{"compound": "PbGe3Te4", "space_group": "R3m", "system": "at 3 GPa", "method": "BEEF-vdW", "volume [Å³ per atom]": 29.7}
{"compound": "Ba₂ZrO₂Se₂", "space_group": "I4/mmm", "method": "hybrid DFT (HSE06)", "theoretical E_gap [eV]": 2.59}
{"compound": "Co₃SiTe₄", "space_group": "I4̄2m", "method": "DFT (r2SCAN)", "mean density of states in a window of roughly ±0.2 eV centred on EF [states/eV per atom]": 1.054}
{"compound": "Pb₂MgSe₃", "space_group": "Immm", "system": "+3% biaxial strain in the (001) plane", "method": "DD-r²SCANH", "theoretical E_gap [eV]": 1.38}
{"compound": "Rb2O8IBr", "space_group": "I-4m2", "method": "SG4", "theoretical minimum direct energy gap [eV]": 2.450}
{"compound": "CaLaPd₂As₂", "space_group": "P3̄m1", "system": "-1.5% biaxial strain in the (0001) plane", "method": "BEEF-vdW", "mean density of states in a window of roughly ±0.2 eV centred on EF [states/eV per atom]": 0.242}
{"compound": "Cd₃ZnSSe₃", "space_group": "P3m1", "system": "+0.75% uniaxial strain along [1-100]", "method": "MACE-MPA-0 (machine-learned potential)", "volume [Å³ per atom]": 27.6}
{"compound": "Li₂O", "space_group": "P4₂/mnm", "method": "GW (G0W0@r²SCAN)", "theoretical minimum direct energy gap [eV]": 5.922}
{"compound": "Sr2IrBiO6", "space_group": "P-1", "method": "DFT (r2SCAN)", "remark": "not the ground state; doubtful", "volume [Å³ per atom]": 14.3}
{"compound": "Sr₄In₂N", "space_group": "I4₁/amd", "method": "SOGGA", "mean density of states in a window of roughly ±0.4 eV centred on EF [states/eV per atom]": 0.454}
{"compound": "LaCu₂Ga", "space_group": "R3̄m", "method": "hybrid DFT (HSE06)", "remark": "doubtful: it includes the strain energy of another functional's geometry", "formation enthalpy [eV/atom]": -0.37}
{"compound": "PbTiAs₂O₈", "space_group": "P3̄", "method": "MACE-MPA-0 (machine-learned potential)", "VRH shear modulus G [GPa]": 15.02, "E_VRH [GPa]": 40.48, "second-order elastic constant C11 [GPa]": 62.82, "second-order elastic constant C12 [GPa]": 26.96, "second-order elastic constant C13 [GPa]": 37.67, "second-order elastic constant C33 [GPa]": 72.52}
{"compound": "ScCuOTe", "space_group": "R3̄m", "method": "TASK", "theoretical minimum direct energy gap [eV]": 1.052}
{"compound": "HfPd₂In", "space_group": "P4/mmm", "method": "DFT (r2SCAN)", "crystal density [g/cm^3]": 11.90, "mean NN distance [Å]": 2.846, "lattice constant a [Å]": 4.782, "unit-cell parameter c [Å]": 3.089, "average distance from the Pd site to its 12 nearest neighbors [Å]": 2.976}
{"compound": "HfSc₂PdCu₂Zn₃", "space_group": "Amm2", "system": "+1.5% biaxial strain in the (001) plane", "method": "TM", "mean density of states in a window of roughly ±0.2 eV centred on EF [states/eV per atom]": 0.777}
{"compound": "CuCNSe", "space_group": "P6₃mc", "method": "TPSSh", "theoretical E_gap [eV]": 2.88}
{"compound": "Mg₃ZnAl₂P₂N₈", "space_group": "P1", "method": "TASK", "theoretical minimum direct energy gap [eV]": 4.742}
{"compound": "Ta₂NbMo₅", "space_group": "I4/mmm", "method": "hybrid DFT (HSE06)", "second-order elastic constant C33 [GPa]": 456.3, "second-order elastic constant C44 [GPa]": 77.29, "Voigt-Reuss-Hill Poisson ratio ν_VRH": 0.327, "longitudinal wave speed cL in a polycrystal [km s⁻¹]": 5.711, "transverse acoustic velocity vT in polycrystalline form [km s⁻¹]": 2.896, "Debye temperature (elastic) [K]": 382.0}
{"compound": "Gd₃Ga₅O₁₂", "space_group": "Ia3̄d", "method": "DFT (r2SCAN)", "magnetic moment per atom [μB/atom]": 1.05}
{"compound": "Eu₂MgH₆", "space_group": "P3̄m1", "method": "hybrid DFT (HSE06)", "largest local spin magnetic moment μ_spin [μ_B]": 6.811}
{"compound": "Fe₄NiGa₂", "space_group": "R3̄m", "method": "DFT (r2SCAN)", "mean density of states in a window of roughly ±0.2 eV centred on EF [states/eV per atom]": 0.481, "spin polarization near EF [%]": -23.15, "largest local spin magnetic moment μ_spin [μ_B]": 2.619}
{"compound": "RbLiMoO₄", "space_group": "P31c", "method": "TASK", "theoretical minimum direct energy gap [eV]": 5.637}
{"compound": "Ni₅AlSe₂", "space_group": "I4/mmm", "method": "r²SCAN+D3(BJ)", "lattice constant a [Å]": 3.538, "unit-cell parameter c [Å]": 18.13, "crystal density [g/cm^3]": 7.003, "mean NN distance [Å]": 2.348, "shortest Al–neighbor distance in the first coordination shell [Å]": 2.491, "distance from Al to its farthest first-shell neighbor [Å]": 2.501}
{"compound": "MgCd₂Zn₂O₅", "space_group": "I4̄m2", "system": "+1.6% biaxial strain in the (001) plane", "method": "vdW-DF2", "theoretical minimum direct energy gap [eV]": 0.733}
{"compound": "As2SeSBr2", "space_group": "Pm", "method": "rev-vdW-DF2", "hole conductivity effective mass (directional harmonic mean) [m0]": 1.333}
{"compound": "VSnS₃Se", "space_group": "Ima2", "system": "+2% biaxial strain in the (001) plane", "method": "DFT (PBEsol)", "volume [Å³ per atom]": 22.4}
{"compound": "Br", "space_group": "Cmce", "method": "rev-vdW-DF2", "volume [Å³ per atom]": 30.8, "expt.": "volume = 33.99 Å³/atom (250 K, diffraction)"}
{"compound": "Mg₂RuH₆", "space_group": "Fm3̄m", "method": "DD-RSH-CAM", "remark": "doubtful: the step to a band edge, which was taken from another method's bands, may not hold here", "theoretical E_gap [eV]": 5.32}
{"compound": "CrHfF6", "space_group": "I4/mmm", "system": "spins alternating (110) planes", "method": "DFT (PBEsol)", "largest local spin magnetic moment μ_spin [μ_B]": 3.690, "energy referenced to the state obtained from a ferromagnetic (FM) initial guess [meV per Cr atom]": -3.17}
{"compound": "B₅AlP₅As", "space_group": "P3m1", "system": "+3% uniaxial strain along [11-20]", "method": "PET-OMat-S (machine-learned potential)", "ΔE vs. the undeformed cell [meV per atom]": 8.912, "uniaxial stress (+ tensile, − compressive) [GPa]": 7.022}
{"compound": "AlPS₂Se₂", "space_group": "P1", "method": "DFT (r2SCAN)", "lowest ω_opt(Γ) (< 0 if imaginary) [cm^-1]": 76.15, "⟨ε∞⟩": 5.279, "directionally averaged long-wavelength refractive index": 2.298}
{"compound": "MgIn₂CdCl₆", "space_group": "R3", "method": "DFT (r2SCAN)", "volume [Å³ per atom]": 25.9}